DFT results

Within r2SCAN+rVV10, Al1 Co1 H2 O4 in Pmc21 is found to have a heat of formation of -1.90 eV/atom.
When Ga2O3 (R-3c) is measured, the bulk modulus is 220 GPa (powder, synchrotron X-ray diffraction in a diamond-anvil cell). Within r2SCAN+rVV10, α-gallium oxide in R-3c is found to have a K0 of 240 GPa.
pseudobrookite ferric titanate (compare: mixture) was studied in LDA against the same mixture, where its E(compound) − E(competing-phase mixture) in DFT-LDA equals 144 meV per atom.
Within DFT-r2SCAN, TlCu(BF4)F2 in P21/m is found to have a heat of formation of -2.46 eV/atom.
Within DFT (LDA), C1 N1 Ta2 in R-3m (compare: mixture) is found to have a volume V calculated within the local density approximation (LDA) of 10.60 Å³/atom and a formation energy in the local density approximation of -1.021 eV/atom.
Within r2SCAN+rVV10, Si2 Te5 Tl2 in C2/c is found to have a heat of formation of -0.17 eV/atom.
Co5 Lu1 in P6/mmm was studied in DFT-r2SCAN, where its site magnetic moment (max.) equals 1.86 μ_B, its spontaneous magnetization equals 1.16 T, its unsigned degree of spin polarisation at EF equals 77 % and its E(lowest non-FM order) − E(FM) equals 82 meV per magnetic atom.
Within DFT-r2SCAN, NiBeP in F-43m is found to have a net magnetic moment μ of 0.00 μB per atom.
Within DFT-r2SCAN, Cu3 Mg3 Pd4 Pt2 in P-4m2 (no spin) is found to have a K0 of 147 GPa.
Mg1 N2 Sr1 in P63/mmc was studied in DFT-r2SCAN, where its mass density equals 4.24 g/cm^3, its ΔE vs. competing phases equals 343 meV per atom and its cohesive energy (E_coh) equals 3.72 eV/atom.
Within DFT-r2SCAN, BaCo2(PO4)2·H2O in C2 is found to have a heat of formation of -2.09 eV/atom.
Experimentally, BaMnGe (P4/nmm) has a volume of 26.93 Å³/atom (diffraction). BaMnGe in Amm2 was studied in DFT-r2SCAN, where its cell volume per atom equals 27.4 Å³/atom.
As1 Mn1 Ni1 in F-43m was studied in DFT-r2SCAN, where its K0 equals 129 GPa.
Within DFT-r2SCAN, Lu1 N2 Y1 in R-3m is found to have a cell volume per atom of 14.0 Å³/atom.
Within diffusion Monte Carlo on cohesion (with LDA's fixed nodes, against r2SCAN+rVV10), iodine trifluoride in Pnma is found to have a ΔE_coh (DMC − DFT) of -0.21 eV/atom.
Mg1 O4 Ti2 in I41/a was studied in r2SCAN+U, where its transport spin polarization for the optimal current direction equals 0.0 %, its max. AM spin splitting equals 0.00 eV, its average altermagnetic (AM) splitting of opposite-spin bands equals 0.000 eV and its altermagnetic (AM) stabilisation energy ΔE = min(E_non-AM) − min(EAM) equals -2.3 meV per magnetic atom.
CsSbCl6 in R-3m was studied in DFT-HSE06, where its theoretical smallest direct band-gap energy Eg,dir equals 2.66 eV.
Within r2SCANh, Al1 N2 Na1 Zn1 in P42/m is found to have a theoretical smallest direct band-gap energy Eg,dir of 3.75 eV, a mass density of 3.39 g/cm^3 and a ΔE vs. competing phases of 212 meV per atom.
Within r2SCAN+U, Mn3FeGaCrO8 in R3m is found to have a cell volume per atom of 11.0 Å³/atom.
LuNi4Sn in F-43m was studied in PBEsol+DMFT at 600 K with a fixed double counting, paramagnetic, where its DMFT spectral gap in the paramagnetic state equals 0.0 eV, its DMFT quasiparticle mass enhancement m*/mb equals 1.4, its linear specific-heat coefficient γ (DMFT, per f.u.) equals 14.0 mJ/(mol K²), its maximum DMFT instantaneous local moment √⟨m_z²⟩ equals 1.01 μ_B and its DMFT long-time local moment along one axis in the paramagnetic state, maximum over sites equals 0.1 μ_B.
F2 N1 Pa1 in Cmcm was studied in r2SCAN+rVV10, where its net magnetic moment μ equals 0.00 μB per atom.
Be1 Fe2 P1 Ti1 in P4/nmm (no spin) was studied in r2SCAN+rVV10, where its heat of formation equals -0.42 eV/atom.
Within DFT-PBE, B1 Cu2 S4 Y1 in I-42m is found to have a heat of formation of -0.82 eV/atom.
As measured, CaCuGe (Pna21) has a volume of 19.46 Å³/atom (diffraction). Within DFT-r2SCAN, CaCuGe in P63/mmc (no spin) is found to have a cell volume per atom of 20.6 Å³/atom.